- TiAgPt$_{2}$ (No. 187), on the lattice of TiAgAl2: PBEsol Drude ħω_p (c-axis component) 3.116 eV, bulk resistivity × MFP, directional mean 8.559 10⁻¹⁶ Ω m², resistivity–mean free path product in the basal plane 6.613 10⁻¹⁶ Ω m², c-axis resistivity–mean free path product 20.81 10⁻¹⁶ Ω m²
- WC-type niobium mononitride, at 3 GPa: AM05 (remark: doubtful) Drude ħω_p (c-axis component) 1.452 eV [observed: NbN (Fm-3m): plasma energy 7.17 eV (film, 295 K, Drude-Lorentz fit to published optical spectra)]
- omega-hafnium: r2SCAN (remark: doubtful) Drude ħω_p (c-axis component) 3.356 eV, c-axis resistivity–mean free path product 19.54 10⁻¹⁶ Ω m²
- D022 TaAl3 (I4/mmm): PBEsol (remark: doubtful) Drude ħω_p (c-axis component) 2.056 eV
- hafnium diboride (HfB$_{2}$) (No. 191), on the lattice of TiB2: r2SCAN (remark: doubtful) Drude ħω_p (c-axis component) 4.754 eV
- SrAl$_{2}$Ge$_{2}$ (No. 164), on the lattice of CaAl2Ge2: PBEsol (remark: doubtful) Drude ħω_p (c-axis component) 1.714 eV, c-axis resistivity–mean free path product 76.08 10⁻¹⁶ Ω m²
- TaVC$_{2}$ (No. 187): PBEsol Drude ħω_p (c-axis component) 6.769 eV, bulk resistivity × MFP, directional mean 8.451 10⁻¹⁶ Ω m², resistivity–mean free path product in the basal plane 10.96 10⁻¹⁶ Ω m², c-axis resistivity–mean free path product 5.795 10⁻¹⁶ Ω m², isotropic Poisson ratio (VRH) 0.358
- MoCoCu$_{2}$ (No. 99), on the lattice of TiCoCu2: PBEsol Drude ħω_p (c-axis component) 3.814 eV, bulk resistivity × MFP, directional mean 9.918 10⁻¹⁶ Ω m², resistivity–mean free path product in the basal plane 11.76 10⁻¹⁶ Ω m², c-axis resistivity–mean free path product 7.553 10⁻¹⁶ Ω m²
- titanium diboride (TiB$_{2}$) (No. 191), on the lattice of ZrB2: r2SCAN (remark: doubtful) Drude ħω_p (c-axis component) 3.355 eV
- HfVN$_{2}$ (No. 160): PBEsol Drude ħω_p (c-axis component) 2.959 eV, bulk resistivity × MFP, directional mean 14.57 10⁻¹⁶ Ω m², resistivity–mean free path product in the basal plane 13.93 10⁻¹⁶ Ω m², c-axis resistivity–mean free path product 16.08 10⁻¹⁶ Ω m², isotropic Poisson ratio (VRH) 0.342, polycrystalline P-wave velocity 5.855 km s⁻¹
- rocksalt zirconium monocarbide (No. 225), +0.75% biaxial strain in the (001) plane: BLYP (remark: doubtful) Drude ħω_p (c-axis component) 2.969 eV
- VZr$_{2}$N$_{3}$ (No. 139): PBEsol (remark: not the ground state) Drude ħω_p (c-axis component) 3.269 eV, bulk resistivity × MFP, directional mean 8.155 10⁻¹⁶ Ω m², resistivity–mean free path product in the basal plane 6.058 10⁻¹⁶ Ω m², c-axis resistivity–mean free path product 26.51 10⁻¹⁶ Ω m², isotropic Poisson ratio (VRH) 0.260, polycrystalline P-wave velocity 7.938 km s⁻¹
- NiRuCu$_{2}$ (No. 139), on the lattice of NiAgCu2: PBEsol Drude ħω_p (c-axis component) 3.099 eV, bulk resistivity × MFP, directional mean 11.94 10⁻¹⁶ Ω m², resistivity–mean free path product in the basal plane 10.74 10⁻¹⁶ Ω m², c-axis resistivity–mean free path product 15.36 10⁻¹⁶ Ω m²
- TiAgAl$_{2}$ (No. 187): PBEsol (remark: doubtful) Drude ħω_p (c-axis component) 2.010 eV
- diyttrium carbide (Y$_{2}$C) (No. 166), +3% uniaxial strain along [0001]: PBE Drude ħω_p (c-axis component) 1.607 eV, bulk resistivity × MFP, directional mean 18.47 10⁻¹⁶ Ω m², resistivity–mean free path product in the basal plane 14.51 10⁻¹⁶ Ω m², c-axis resistivity–mean free path product 40.73 10⁻¹⁶ Ω m²
- LaAl$_{2}$Ge$_{2}$ (No. 164): r2SCAN (remark: doubtful) Drude ħω_p (c-axis component) 1.854 eV, c-axis resistivity–mean free path product 74.28 10⁻¹⁶ Ω m²
- Pt$_{2}$Al$_{3}$ (No. 164), -3% biaxial strain in the (0001) plane: PBEsol (remark: doubtful) Drude ħω_p (c-axis component) 4.423 eV
- VNb$_{2}$CN$_{2}$ (No. 187), on the lattice of TaNb2CN2: PBEsol (remark: doubtful) Drude ħω_p (c-axis component) 1.442 eV
- VMoC (I-4m2): PBEsol (remark: doubtful) Drude ħω_p (c-axis component) 2.191 eV